First-principles data

## AlZr6Sn (P-6m2), on the lattice of MgZr6Sn
MS-B86bl results
density of states within about 0.2 eV of the Fermi energy: 0.677 states/eV per atom

## ZrS2 (P6_3mc, hexagonal), -4.5% (0001) biaxial strain
r2SCAN+D3(BJ) results
remark: without LO-TO splitting
maximum zone-center phonon frequency (no LO-TO splitting): 389 cm-1
measured: unstrained ZrS2 (1T trigonal, P-3m1): highest zone-centre phonon 334 cm⁻¹ (300 K, micro-Raman spectroscopy)